ordered W0.5Mo0.5Se2 (space group Pmma), 2D sheet, 2 monolayers | optB88-vdW | direction-averaged hole mass mh (harmonic mean) 1.314 m₀
Ga3PAs2(100) (space group I-4m2), film 4.0 angstroms in thickness | HSE06@PBE | calculated min. direct gap 2.261 eV
ordered AlP0.875As0.125 (space group R3m), neutral aluminum monovacancy (V_Al) (site 4 of 8), 48 atoms per supercell, pure elements as reference | DFT-PBE | formation energy E_f 5.12 eV
Ga2TeSe (space group P63mc), sheet, 4 layers | PBE+D3(BJ) (remark: doubtful) | electron effective mass 0.15 m₀
Mn2As (space group P4/nmm) | DFT-PBEsol | total magnetic moment per atom 1.62 Bohr magnetons per atom
NbTi2N3 (space group I4/mmm), tungsten-on-niobium substitution (W_Nb), 1-in-5 replacement | MACE-MPA-0 (machine-learned potential) | substitution energy E_sub 1.55 eV
CdSe, (10-10) surface slab, about 15 Å thick, with tellurium in place of the outermost selenium | DFT-HSE06 | ionization energy 5.56 eV
Al2PAs (space group R3m), (11-20) surface, 17.9 Å film | DFT-PBE | electron affinity 4.41 eV
Pb3Se2Te(001) (space group Immm), film 19.8 angstroms in thickness | DFT-PBEsol | γ_surf 0.45 J m⁻²
BiSbSeTe2 (space group R3m), sheet, 2 layers | PBE+D3(BJ) | mean nearest-neighbor separation 3.008 Å | thickness between the outermost atoms 17.05 Å | average layer-to-layer distance 9.893 Å
ordered Sc0.5In0.5N(10-10) (space group R-3m), film 4.7 angstroms in thickness | DFT-PBE | E_vac − EF 4.42 eV
HfTiSe4 (space group Pc), (010) surface, 12.9 Å film | WC (remark: doubtful: it includes the strain energy of another functional's geometry) | γ_surf 0.99 J m⁻²
K2Li2HfTiN4 (space group I-42m) | DFT-PBE | direction-averaged optical dielectric constant 5.308 | long-wavelength index of refraction (isotropic average) 2.304 | birefringence (ne − no) -0.676
1T-PtTe2(11-20), film 8.1 angstroms in thickness | DFT-PBEsol | E_vac − EF 4.76 eV; vs experimental value: PtTe2 (1T, P-3m1): work function 4.65 eV (single crystal, (001) face, ultraviolet photoelectron spectroscopy)
Ga4AlSb5 (space group Imm2), (100) surface, 6.6 Å film | DFT-r2SCAN | mean nearest-neighbor separation 2.653 Å | geometric slab thickness excluding atomic radii 4.866 Å | shortest interatomic distance d_min 2.639 Å
LiCa3MgB3N6 (space group R-3m) | DFT-r2SCAN | unit-cell edge length a 10.02 Å | lattice constant c 5.790 Å
ordered InAl0.5Ga0.5S3 (space group R3) | PBE+D2 (remark: doubtful: it includes the strain energy of another functional's geometry) | formation energy -0.63 eV/atom
ordered PtS0.5Se1.5 (space group Cm) | DFT-PBEsol | average DOS within approximately ±0.2 eV of the Fermi level 0.206 states/eV per atom
GaAl3Sb3As (space group Amm2) | r2SCAN+D3(BJ) (remark: doubtful: it includes the strain energy of another functional's geometry) | mixing enthalpy with respect to Amm2 GaAl3As4 and Amm2 GaAl3Sb4 41.16 meV atom⁻¹
rock-salt MgS (space group Fm-3m), (110) surface, 11.0 Å film | DFT-PBEsol | calculated band gap 1.76 eV
L12 FePd3(111) (space group Pm-3m), film 8.8 angstroms in thickness | DFT-PBEsol | γ_surf 1.74 J m⁻²
Mn2PdNi (space group P4/mmm), (110) surface, 6.1 Å film | vdW-DF-C09 | E_vac − EF 4.47 eV
ordered W0.5Mo0.5SeTe (space group P-6m2), neutral tellurium on the selenium site (Te_Se), 24 atoms per supercell, pure elements as reference | DFT-PBEsol (remark: doubtful: it includes the strain energy of another functional's geometry) | formation energy E_f 0.49 eV
chalcopyrite AlAgSe2 (space group I-42d) | DFT (LDA) | formation energy -0.59 eV/atom